Calculated properties

| compound | space group | system | observed | theory | remark | highest optical phonon frequency at Γ [cm⁻¹] |
|---|---|---|---|---|---|---|
| magnesium zinc oxide (MgZnO$_{2}$) | #65 | (001) plane strained biaxially by -1.6% | - | rigid-ion Morse (force field) | without LO-TO splitting | 702 |
| indium phosphide (InP) | - | (001) plane strained biaxially by +2.4% | unstrained InP (zinc blende, F-43m): highest zone-centre phonon = 305 cm⁻¹ (single crystal, 300 K, Raman scattering) | GFN1-xTB (tight binding) | without LO-TO splitting | 323 |
| scandium antimonide (ScSb) | #225 | at the lattice parameters of ScBi | - | PET-OMAD-S (machine-learned potential) | without LO-TO splitting | 185 |
| hcp Sn | P63/mmc | - | Sn (β-Sn, I41/amd): highest zone-centre phonon = 126.6 cm⁻¹ (Γ5 mode, zero-pressure value of fit to pressure data, Raman spectroscopy) | PBE | without LO-TO splitting | 86 |
| 4H-Cu | P63/mmc | +0.5% uniaxial strain along [11-20] | - | GFN1-xTB (tight binding) | without LO-TO splitting | 149 |
| lanthanum aluminum oxide (LaAlO$_{3}$) | #140 | under uniaxial strain of -3% in the [001] direction | - | PBE | without LO-TO splitting | 762 |
| La2TiInO6 | P4/mmm | - | - | SevenNet-0 (machine-learned potential) | without LO-TO splitting | 751 |
| cubic ZrCs$_{2}$I$_{6}$ | - | (001) plane strained biaxially by -1.6% | - | PBEsol | without LO-TO splitting | 184 |
| SnC$_{2}$O$_{6}$ | #21 | - | - | MACE-MPA-0 (machine-learned potential) | doubtful: it relaxed to a cell whose proportions differ from the given one's by over 8%; without LO-TO splitting | 1072 |
| intermetallic MoAg | #221 | - | - | PBE | without LO-TO splitting | 169 |
| LaYGa2O6 | P-3m1 | on the lattice of LaYLu2O6 | - | PBE | without LO-TO splitting | 503 |
| LiScNbS4 | P2/m | - | - | SevenNet-l3i5 (machine-learned potential) | without LO-TO splitting | 354 |
| cubic SrCl$_{2}$ | - | - | - | PBEsol | without LO-TO splitting | 180 |
| wurtzite BAs | P63mc | - | BAs (zinc blende, F-43m): highest zone-centre phonon = 698 cm⁻¹ (single crystal, 294 K, Raman spectroscopy) | PET-OMat-S+D3(BJ) (machine-learned potential) | without LO-TO splitting | 715 |
| lanthanum yttrium oxide (LaYO$_{3}$) | #156 | uniaxial strain ∥ [1-100]: +2.4%, transverse dimensions constant | - | PBE | without LO-TO splitting | 474 |
| AlB2-type YB$_{2}$ | #191 | (0001) plane strained biaxially by +1.6% | - | PBE | without LO-TO splitting | 589 |
| Mg$_{3}$SSe$_{2}$ | #187 | - | - | PBE | without LO-TO splitting | 353 |
| hexagonal diamond Si | - | - | highest zone-centre phonon = 516 cm⁻¹ (4-layer polytype, powder, Raman at room temperature) | GFN1-xTB (tight binding) | without LO-TO splitting | 439 |
| scheelite ThGeO$_{4}$ | - | - | - | r2SCAN+D3(BJ) | without LO-TO splitting | 780 |
| platinum selenide (PtSe$_{2}$) | - | two-dimensional crystal, ΔL/L$_{0}$ = +1% along the in-plane direction orthogonal to a shortest lattice vector, other dimensions clamped | - | r2SCAN | without LO-TO splitting | 232 |
| zirconium tin platinum telluride (ZrSn$_{2}$PtTe$_{8}$) | #12 | - | - | PET-OMAD-S (machine-learned potential) | without LO-TO splitting | 186 |
| rock-salt SiC | Fm-3m | - | SiC (3-layer polytype, F-43m): highest zone-centre phonon = 795 cm⁻¹ (Raman) | PBEsol | without LO-TO splitting | 422 |
| ZrHfSi$_{2}$O$_{8}$ | #119 | pressurized to 12 GPa | ZrHfSi2O8 (alloy, I41/amd) at ambient pressure: highest zone-centre phonon = 1014 cm⁻¹ (Raman spectroscopy) | PBEsol | without LO-TO splitting | 1067 |
| CdZnS2 | P-4m2 | - | - | PET-OMAD-S (machine-learned potential) | without LO-TO splitting | 304 |
| Al4TeSeS2 | P3m1 | - | - | PET-OMat-S+D3(BJ) (machine-learned potential) | without LO-TO splitting | 464 |
| strontium lead fluoride (Sr$_{3}$PbF$_{8}$) | #221 | - | - | PBE | without LO-TO splitting | 339 |
| intermetallic Mn$_{2}$PtNi | #47 | - | - | RPBE | doubtful; without LO-TO splitting | 268 |
| hafnium vanadium silicide (HfVSi$_{4}$) | #38 | - | - | SevenNet-0 (machine-learned potential) | without LO-TO splitting | 386 |
| magnesium scandium gallium oxide (MgScGaO$_{4}$) | #74 | - | - | PBEsol | without LO-TO splitting | 652 |
| TiSi$_{5}$C$_{6}$ | #156 | - | - | PBEsol | without LO-TO splitting | 898 |
| SrZrO3 | Amm2 | - | - | PBEsol | without LO-TO splitting | 563 |
| barium scandium zirconium oxide (BaSc$_{2}$ZrO$_{6}$) | #121 | - | - | SevenNet-l3i5 (machine-learned potential) | without LO-TO splitting | 698 |